First-principles data

Mg3ZnS2Se2 (R3m, rhombohedral)
functional: GW (G0W0 from HSE06)
computed energy gap: 4.12 eV

NbAl (Fd-3m, cubic), cell parameters taken from WAl
functional: r²SCAN+D3(BJ)-ATM
computed energy gap: 0.00 eV

Mn2CoGa (F-43m)
functional: HSE06
computed energy gap: 0.00 eV
expt.: band gap 0 eV (metallic, no gap)

ZrNbAs (P4/nmm, tetragonal)
functional: HSE06
computed energy gap: 0.00 eV

ZrPtS2Se2 (P3m1), on the lattice of TiPtS2Se2
functional: GW (G0W0 from r²SCAN)
computed energy gap: 0.65 eV

Ti5Te (Cmmm, orthorhombic)
functional: WC
computed energy gap: 0.00 eV

Nb3Rh (Pm-3n, cubic), (111) in-plane biaxial strain of -1%
functional: PBEsol
computed energy gap: 0.00 eV
expt.: unstrained Nb3Rh (Pm-3n): band gap 0 eV (a metal, no gap)

K6B2Sb2AsP (P1, triclinic)
functional: HSE06
computed energy gap: 2.03 eV

TiNi6Si4 (P-6m2, hexagonal)
functional: HSE12s
computed energy gap: 0.00 eV

C15 Laves phase TaV2, (111) in-plane biaxial strain of +1.6%
functional: HISS
computed energy gap: 0.00 eV
expt.: unstrained TaV2 (C-15, Fd-3m): band gap 0 eV (a metal, no gap)

BaPb3S4 (Cmmm, orthorhombic)
functional: HSE06
computed energy gap: 1.42 eV

TiAl3 (I4/mmm), on the lattice of CrAl3
functional: HISS
computed energy gap: 0.00 eV
expt.: unstrained TiAl3 (phase not stated): band gap 0 eV (metallic, no gap)